Compound & Symmetry & Case & Method & Cell volume per atom [Å³/atom] & measured \\
\hline
trigonal ordered Cs$_{0.5}$Li$_{0.5}$I & P$\bar{3}$m1 & - & r2SCAN & 40.6 & - \\
monoclinic Pt$_5$CoSi$_2$Ge & Pm & +1% isotropic strain within the (001) plane & PBEsol & 14.2 & - \\
karrooite (MgTi2O5) & Cmcm & - & rigid-ion Morse (force field) & 11.7 & volume 11.37 Å³/atom (diffraction) \\
orthorhombic NiGe & - & +2% isotropic strain within the (001) plane & MACE-MPA-0 (machine-learned potential) & 13.9 & unstrained NiGe (Pnma): volume 13.40 Å³/atom (diffraction) \\
rhombohedral CoFe & R$\bar{3}$m & - & EAM (force field) & 11.3 & CoFe (Pm-3m): volume 11.66 Å³/atom (diffraction) \\
tetragonal Sr$_2$ZrSnO$_6$ & P4mm & - & rigid-ion Morse (force field) & 14.0 & - \\
NiAgCu4Al2 & R3m & +1.6% uniaxial strain along [11-20] & PBE & 13.2 & - \\
orthorhombic Ti$_3$MoN$_2$ & Imm2 & -3% isotropic strain within the (100) plane & MACE-MPA-0 (machine-learned potential) & 12.1 & - \\